Calculated properties

In experiments on Ba2IrO4 (I4/mmm), the band gap is 0.11 eV (film, 295 K, optical absorption edge). Calculations on Ba₂IrO₄ in No. 139 (+1% biaxial (110) strain at constant perpendicular cell length) with DFT-PBEsol yield a calculated energy band gap of 0.00 eV.

Calculations on PbSe₂ in No. 140 (+1.5% uniaxial deformation along [100]) with optPBE-vdW yield a calculated energy band gap of 0.00 eV.

With DD-RSH-CAM, we obtain for Y2TaVO8 in I-4m2 a calculated energy band gap of 6.56 eV.

Measurements on ScS (Fm-3m) find a band gap of 0 eV (a metal, no gap). With TPSS, we obtain for B1 ScS a calculated energy band gap of 0.00 eV.

Calculations on MgMnGe in No. 129 with DFT-HSE06 yield a calculated energy band gap of 0.00 eV.

With r2SCAN+D3(BJ)-ATM, we obtain for MgGa₄O₇ in No. 15 (6 GPa) a calculated energy band gap of 3.56 eV.

Calculations on MgZn₂Hg₂Te₅ in No. 44 with r2SCAN50 yield a calculated energy band gap of 3.57 eV.

Calculations on YZnAsS in No. 166 (in the YZnPS lattice) with HLE17 yield a calculated energy band gap of 1.50 eV.

Calculations on RbRhS₂ in No. 160 with DFT-HSE06 yield a calculated energy band gap of 2.24 eV.

Calculations on HgZn₃S₂Te₂ in No. 156 with DFT (LDA) yield a calculated energy band gap of 0.00 eV.

Calculations on YRhSe in No. 216 with DFT-PBEsol yield a calculated energy band gap of 0.00 eV.

With HISS+SOC, we obtain for BeZn₃Se₂Te₂ in No. 25 (1.5 GPa) a calculated energy band gap of 2.61 eV.